Compound	Space group	Case	lab value	Method	Remark	Result
Pt2Pd2GeSi3	#6	-	-	PET-MAD-S 1.6 (machine-learned potential)	-	volume 15 Å³/atom
Mg4NSbI2	#119	-	-	PBEsol	-	volume 23 Å³/atom
Zr3Si3N8	P-6	on the lattice of Ge3Si3N8	-	PBE	-	mean electron mass 0.47 m_e
sodium tin sulfide (Na6Sn2S7)	#15	-0.75% (100) biaxial strain	Na6Sn2S7 (C2/c): a = 9.395, b = 10.719, c = 15.671 Å (structure determination, on the paper's own axes)	PBE	-	lattice constant a 9.682 Å; lattice constant b 10.76 Å; lattice constant c 15.27 Å; density 2.592 g/cm³; mean distance to the nearest neighbour 2.588 Å; shortest distance from Sn to its first shell of neighbours 2.388 Å
ZrSi2N4	P21/m	-	-	MACE-MPA-0 (machine-learned potential)	-	energy of formation -1.1 eV/atom
cubic SrTiO3	Pm-3m	-	band gap = 3.25 eV (perovskite, ellipsometry)	GW (G0W0 from PBEsol)	-	computed band gap 3.5 eV
In2GaAl2N5	R3m	-	-	LDA	-	hole mass (harmonic mean over directions) 0.430 m_e
cadmium mercury zinc telluride (Cd2HgZn3Te6)	#156	P3m1 atomic arrangement with 30% mixed pairs	-	MACE-MPA-0 (machine-learned potential)	-	energy of formation -0.4 eV/atom
lithium tin carbide (Li2Sn2C3)	#160	+1.6% (0001) biaxial strain	-	PW91	-	density of states within about 0.2 eV of the Fermi level 0.348 states/eV per atom
intermetallic MnFePd3Ni3	#99	-1% (001) biaxial strain	-	PBEsol	-	volume 12 Å³/atom
beryllium nickel oxide (BeNiO2)	#156	-	-	PBE	-	density of states within about 0.2 eV of the Fermi level 0.208 states/eV per atom; mean Fermi velocity 1.187 10⁵ m/s; largest spin moment on one atom 1.477 μB
NbMoN2	P63/mmc	-	-	r2SCAN	-	volume 11 Å³/atom
In3BP4	#6	-	-	HSE06@PBE	-	computed band gap 0.8 eV
titanium niobium oxide (TiNbO4)	#29	-2.4% (100) biaxial strain	-	PBE	doubtful	density of states within about 0.4 eV of the Fermi level 0.512 states/eV per atom; spin polarisation near the Fermi level 38.08 %
InP	P63mc	on the lattice of InAs	-	r2SCAN	-	lowest optical phonon at the zone centre (negative if imaginary) 59.55 cm⁻¹
SbOBr	-	sheet	-	PBEsol	-	ionization energy 6.4 eV
cadmium silver chloride (CdAg6Cl8)	#225	-	-	PET-OMat-S (machine-learned potential)	-	volume 23 Å³/atom
Li2TaSbO6	#148	-	-	PBEsol	-	computed smallest direct gap 3.418 eV
γ-gallium monoselenide	#160	-	highest zone-centre phonon = 307.4 cm⁻¹ (γ, single crystal, 298 K, A1 mode, Raman scattering)	PBE+D3(BJ)	without LO-TO splitting	top optical phonon 303 cm-1
Pd4GeSi3	#146	-	-	PBE	-	volume 15 Å³/atom
Ti3VC2N2	#8	-3.6% (001) biaxial strain	-	PBEsol	-	density of states within about 0.2 eV of the Fermi level 0.395 states/eV per atom; energy relative to the unstrained cell 53.98 meV/atom; mean in-plane stress, positive in tension -27.02 GPa
In3Al2As2Sb3	#160	+1% (0001) biaxial strain	-	PET-OMat-S (machine-learned potential)	-	energy relative to the unstrained cell 1.757 meV/atom; mean in-plane stress, positive in tension 0.895 GPa
In2AlAsSb2	#44	+2.4% (100) biaxial strain	-	r2SCAN	-	lattice constant a 4.354 Å; lattice constant b 13.66 Å; lattice constant c 6.405 Å; density 5.014 g/cm³; mean distance to the nearest neighbour 2.657 Å; shortest distance from Al to its first shell of neighbours 2.558 Å
Sn2Ge2SSe2Te	Pm	-	-	rev-vdW-DF2	-	hole mass (harmonic mean over directions) 0.712 m_e
thallium aluminum selenide (TlAlSe2)	#140	+0.75% (100) biaxial strain	-	GW (G0W0 from PBE)	-	computed band gap 1.1 eV
zinc monoxide (ZnO)	-	two-dimensional crystal	-	HSE06@PBE	-	computed smallest direct gap 4.713 eV
zirconium titanium silicide (ZrTi3Si4)	#6	-	-	PBEsol	-	volume 15 Å³/atom
strontium zirconium titanium oxide (Sr2ZrTiO6)	#123	-	-	PBEsol	-	mean electron mass 0.61 m_e
barium zirconium titanium selenide (Ba2ZrTiSe6)	#164	P = 3 GPa	-	PBEsol	-	volume 25 Å³/atom
titanium tungsten nitride (Ti2WN3)	#139	-	-	PBEsol	-	density 9.344 g/cm³; mean distance to the nearest neighbour 2.093 Å; lattice constant a 3.001 Å; lattice constant c 12.70 Å; mean distance from the W site to its 6 nearest neighbours 2.128 Å
Al6NP5	#21	-	-	SevenNet-0 (machine-learned potential)	-	shear modulus (Hill average) 35.95 GPa; Young's modulus (Hill average) 96.26 GPa; Poisson's ratio (Hill average) 0.339; Vickers hardness (empirical estimate) 5.428 GPa; longitudinal speed of sound in a polycrystal 7.749 km/s; transverse speed of sound in a polycrystal 3.826 km/s
intermetallic MnCoNi2	#47	+1% (010) biaxial strain	-	MEAM (force field)	-	energy relative to the unstrained cell 1.396 meV/atom; mean in-plane stress, positive in tension 1.946 GPa